Simulation summary

WC gives the Ra2Sn(111) surface (Fm-3m, cubic) (14.7 Å thick film) (remark: doubtful: it includes the strain energy of another functional's geometry) an E_surf of 0.31 J/m2. DFT (r2SCAN) gives a substitutional lead impurity at the bismuth site in Zr6PdBi2 (P31m, trigonal) (on 1 of 6 sublattice sites) a lattice parameter along the a axis of 7.965 Å, a c of 3.722 Å, an average bond length at the dopant site (9 nearest neighbors) of 3.056 Å and a volume change per atom of -0.100 %. HSE03+SOC predicts that WTlOBr4 (C2/m, monoclinic) has a density of electronic states g(E) within roughly 0.4 eV on either side of the Fermi level of 0.428 states/eV per atom. hybrid DFT (HSE06) gives NaCl-type CaTe an average volume per atom of 32.5 A^3/atom. In experiments on CaTe (Fm-3m), the volume is 31.93 Å³/atom (diffraction). DFT (PBEsol) gives a (010) film of FeCoSi (about 7 Å thick) an E_vac − E_F of 4.96 eV. DFT (PBEsol) predicts that a neutral potassium-site vacancy in KCl (32 atoms/cell) has a net spin magnetization integrated over the cell of 0.992 μ_B and a highest spin magnetic moment among all atomic sites of 0.085 μ_B. DFT (r2SCAN) gives a substitutional osmium impurity at the ruthenium site in RuSn2 (I4/mcm, tetragonal) (on 1 of 8 sublattice sites) a lattice parameter along the a axis of 6.384 Å, a c of 5.771 Å, an average bond length at the dopant site (10 nearest neighbors) of 2.812 Å and a volume change per atom of 0.105 %. hybrid DFT (HSE06) predicts that InGaAl2B2Sb6 (P1, triclinic) has a calculated electronic band gap of 0.47 eV. DFT (r2SCAN) predicts that a substitutional manganese impurity at the iron site (next to 4 Co, 4 Fe and 4 Ni) in Fe5CoPd2Ni2 (P4/mmm, tetragonal) (10% Mn doping) has a density of electronic states g(E) within roughly 0.4 eV on either side of the Fermi level of 0.659 states/eV per atom, a spin polarisation in the vicinity of the Fermi level of -61.17 %, a net spin magnetization integrated over the cell of 39.42 μ_B and a highest spin magnetic moment among all atomic sites of 3.538 μ_B. r²SCAN+rVV10 predicts that Cl substituting for O (next to 1 Ni and 2 W) in NiWO4 (P2/c) (1 in 16) (remark: not the ground state) has a net spin magnetization integrated over the cell of 7 μ_B and a highest spin magnetic moment among all atomic sites of 1.617 μ_B. MACE-MPA-0 (machine-learned potential) gives a neutral oxygen interstitial defect in ScPd14Ag (P4/mmm, tetragonal) (32-atom host supercell, chemical potentials taken from the elemental phases) a defect formation energy of 0.12 eV. DFT (PBEsol) gives the NdTlS2(11-20) surface (R-3m, rhombohedral) (4.1 Å thick film) a magnetic moment of 0.75 μB per atom. sX-LDA gives the (010) surface of MgF2 (Pbcn) (5.6 Å film) a valence band maximum below the vacuum level of 11.04 eV. hybrid DFT (HSE06) gives the (010) surface of Sc5AlN6 (Cmmm) (13.2 Å film) a calculated electronic band gap of 1.18 eV. DFT (r2SCAN) gives Ni4Pt4Cu (I4/mmm, tetragonal) a magnetic moment of 0.53 μB per atom. HSEsol predicts that a (100) film of RbCaSb (≈11 Å thick, Ca → Sr substitution at the outermost Ca sites) has a valence band maximum below the vacuum level of 3.19 eV. MS-PBEl predicts that a neutral nickel-site vacancy (site 2 of 2) in RuNi3Si8 (Fmmm, orthorhombic) (24-atom host supercell, chemical potentials taken from the elemental phases) (remark: doubtful: it includes the strain energy of another functional's geometry) has a defect formation energy of 2.20 eV. PET-OMat-S (machine-learned potential) predicts that V8Pd (I4/mmm) has a formation energy of -0.09 eV/atom. optB88-vdW predicts that Sr8RuIrO12 (R-3, rhombohedral) (remark: doubtful: the smearing may have much effect on the result) has a highest spin magnetic moment among all atomic sites of 1.583 μ_B. MACE-MPA-0 (machine-learned potential) gives the CsCl-type NpAs(110) surface (Pm-3m, cubic) (14.6 Å thick film) an E_surf of 0.91 J/m2. r²SCAN+D3(BJ) predicts that a sheet of NbCoTe2 (P3m1, trigonal) (2-layer stack) has an average nearest-neighbor distance ⟨d_NN⟩ of 2.495 Å, a separation of the outermost nuclei along the surface normal of 10.55 Å and a mean layer spacing of 6.875 Å. DFT (r2SCAN) gives Ca2Zn3In (Cm, monoclinic) a shortest interatomic distance of 2.614 Å. DSH predicts that elpasolite K2NaCrF6 has a calculated largest energy gap near the Fermi level of 12.04 eV, a calculated E_gap (HOMO-LUMO) of 12.04 eV and a highest spin magnetic moment among all atomic sites of 2.637 μ_B. hybrid DFT (HSE06) gives a substitutional zirconium impurity at the gallium site in GaP (on 1 of 16 sublattice sites) a calculated largest energy gap near the Fermi level of 1.525 eV, a calculated E_gap (HOMO-LUMO) of 0.000 eV, a net spin magnetization integrated over the cell of 1 μ_B and a highest spin magnetic moment among all atomic sites of 0.472 μ_B. Measurements on undoped GaP (zincblende, F-43m) find a band gap of 2.25 eV (indirect).